Task: estimate the r2SCAN+rVV10 result for monoclinic Cs2GeS3 (C2/m).
Answer: volume per atom 33.4 Å³ per atom

Q: What does r2SCAN give for orthorhombic MgCrO4 (magnesium chromate) (Cmcm)?
A: The volume per atom is 12.1 Å³ per atom.
As measured, it has a volume of 11.78 Å³/atom (diffraction).